[DFT-PBEsol] GaRhMg in P4/nmm, No. 129: heat of formation = -0.5 eV atom⁻¹
[DFT-r2SCAN] RuCoP in Pnma, No. 62: atomic volume = 12 Å³/atom
[DFT-r2SCAN] NiMnCr2O6 in R3: largest atom-resolved magnetic moment = 2.67 μB, E(lowest non-FM order) − E(FM) = -62 meV per magnetic atom
[DFT-r2SCAN] CsCl-type LaZn in Pm-3m: heat of formation = -0.3 eV atom⁻¹; vs lab value: formation enthalpy -59.99 kJ/mol (powder, 298 K, solution calorimetry in liquid tin)
[r²SCANh] CeFeO3 in Pnma: computed smallest direct gap = 1.37 eV, crystallographic density D_x = 6.79 g/cc; vs lab value: density 6.827 g/cm³ (perovskite, from unit-cell volume)
[DFT-PBE] LuPbCsF₆ in P-1, No. 2: magnetic moment = 0.0 μB per atom
[DFT-PBE] Zr₂SiB₂ in P-6m2, No. 187: atomic volume = 14 Å³/atom
[DFT-r2SCAN] Al₂BaO₄ in I-4, No. 82: heat of formation = -3.3 eV atom⁻¹; vs lab value: Al2BaO4 (P63): formation enthalpy -557.88 kcal/mol, or -3.456 eV/atom (298 K)
[r²SCAN+U] FeO in P4₂/m, No. 84: crystallographic density D_x = 5.23 g/cc; vs lab value: FeO (Fm-3m): density 5.8 g/cm³ (293 K)
[DFT-r2SCAN] CoLi₂H₄ in I4/mmm, No. 139: atomic volume = 7 Å³/atom
[r²SCAN+U] johannsenite (MnCaSi₂O₆): crystallographic density D_x = 3.54 g/cc, energy above the convex hull of competing phases = 0 meV/atom; vs lab value: density 3.52 g/cm³ (johannsenite)
[DFT-PBE] FeSi-type GaPd: heat of formation = -0.6 eV atom⁻¹; vs lab value: formation enthalpy -143.2 kJ/mol (powder, direct synthesis calorimetry)
[DFT-r2SCAN] Sn3As2 in R-3m: crystallographic density D_x = 6.53 g/cc, energy above the convex hull of competing phases = 36 meV/atom, cohesion energy = 3.13 eV atom⁻¹, Fermi-level density of states = 0.275 per eV per atom
[r²SCAN+rVV10] CdLiI₃ in Pm, No. 6: magnetic moment = 0.0 μB per atom
[DFT-r2SCAN] SnNiGd in F-43m, No. 216: atomic volume = 22 Å³/atom; vs lab value: SnNiGd (Pnma): volume 20.76 Å³/atom (diffraction)
[DFT-r2SCAN] Bi₂TlO₆ in P-31m, No. 162: computed bandgap energy = 0.0 eV